[r²SCAN+D3(BJ)] In2GaAlSb4 (space group Pmm2): calculated lowest direct band-gap energy E_dir = 0.540 eV
[HSE06] trilithium arsenate (space group I4/mmm), at the lattice parameters of Li₃TaO₄: calculated lowest direct band-gap energy E_dir = 3.405 eV
[RPBE] ZnCdSeTe (space group P3m1), uniaxial strain ∥ [11̄00]: -4.5%, transverse dimensions constant: calculated lowest direct band-gap energy E_dir = 0.740 eV
[PBEsol0] Ti₂HfPb₃O₉ (space group Cmmm): calculated lowest direct band-gap energy E_dir = 4.014 eV
[GW (G₀W₀@PBE)] KCsBr₂ (space group P3̄m1): calculated lowest direct band-gap energy E_dir = 6.651 eV
[GW (G₀W₀@PBE)] Zn₃MgO₄ (space group Pm), pressure: 4 GPa: calculated lowest direct band-gap energy E_dir = 2.557 eV; vs measured: Mg0.25Zn0.75O (alloy, wurtzite, P63mc): band gap 3.8 eV (film, 300 K, optical absorption)
[AM05+U] MnIn2O4 (space group Fd-3m): calculated lowest direct band-gap energy E_dir = 1.087 eV
[GW (G₀W₀@PBE)] SnGeSi₆ (space group P4̄2m): calculated lowest direct band-gap energy E_dir = 0.551 eV
[GW (G₀W₀@PBE)] wurtzite gallium(III) arsenide, (101̄0) in-plane biaxial strain of +2%, no out-of-plane cell relaxation: calculated lowest direct band-gap energy E_dir = 0.858 eV; vs measured: unstrained GaAs (F-43m): band gap 1.42 eV (300 K, bulk)
[r2SCAN] In₃Sc₂YN₆ (space group Cm): calculated lowest direct band-gap energy E_dir = 1.973 eV
[PBE] zinc aluminum sulfide, free-standing 2D crystal: calculated lowest direct band-gap energy E_dir = 1.780 eV
[HSE06@PBE] lead diselenite (space group P2₁/c), uniaxial [010] strain of -1%: calculated lowest direct band-gap energy E_dir = 4.542 eV
[AM05] zinc telluride, (001) in-plane biaxial strain of +1.5%, no out-of-plane cell relaxation: calculated lowest direct band-gap energy E_dir = 0.882 eV; vs measured: unstrained ZnTe (F-43m): band gap 2.26 eV (bulk)
[HSE06@PBE] HgZnBr₄, free-standing 2D crystal: calculated lowest direct band-gap energy E_dir = 3.261 eV
[r2SCAN] silicon dioxide (space group I4₁/amd): calculated lowest direct band-gap energy E_dir = 7.747 eV; vs measured: SiO2 (P42/mnm): optical gap 8.75 eV (single crystal, 290 K, optical absorption threshold)
[HSEsol] Y2ScAsN4 (space group Pmm2), at 4 GPa (remark: doubtful: the step to a band edge, which was taken from another method's bands, may not hold here): calculated lowest direct band-gap energy E_dir = 0.811 eV
[GW (G₀W₀@PBEsol)] wurtzite aluminium antimonide (space group P6₃mc): calculated lowest direct band-gap energy E_dir = 1.500 eV; vs measured: AlSb (F-43m): smallest direct gap 2.22 eV (300 K)
[LDA] rock-salt lead(II) telluride (space group Fm3̄m): calculated lowest direct band-gap energy E_dir = 0.644 eV; vs measured: smallest direct gap 0.32 eV (rocksalt, 300 K)
[mBJ] CdMgSe₂ (space group R3m): calculated lowest direct band-gap energy E_dir = 2.501 eV
[HSE06@PBE] Al₂PAs (space group R3m): calculated lowest direct band-gap energy E_dir = 2.883 eV
[GLLB-SC] Al₂Sc₂GaYN₆ (space group C2), pressure: 2 GPa: calculated lowest direct band-gap energy E_dir = 3.457 eV
[HSE06@PBE] Li₂SbNbO₆ (space group R3̄), uniaxial strain ∥ [0001]: +1.5%, transverse dimensions constant: calculated lowest direct band-gap energy E_dir = 5.122 eV
[r²SCAN+D3(BJ)] Ga₂In₂SSe₃ (space group P3m1), (0001) in-plane biaxial strain of +2%, no out-of-plane cell relaxation: calculated lowest direct band-gap energy E_dir = 0.788 eV
[HSE06] TiHfPb₂O₆ (space group I4/m), -1.6% isotropic strain within the (001) plane: calculated lowest direct band-gap energy E_dir = 3.469 eV